Calculated properties

- low-pressure Mg3BN3: r2SCAN+rVV10 volume 12.3 Å³ per atom; vs measured: volume = 12.46 Å³/atom (diffraction)
- ScTi3Ru6Si2 (Immm): r2SCAN meta-GGA volume 13.9 Å³ per atom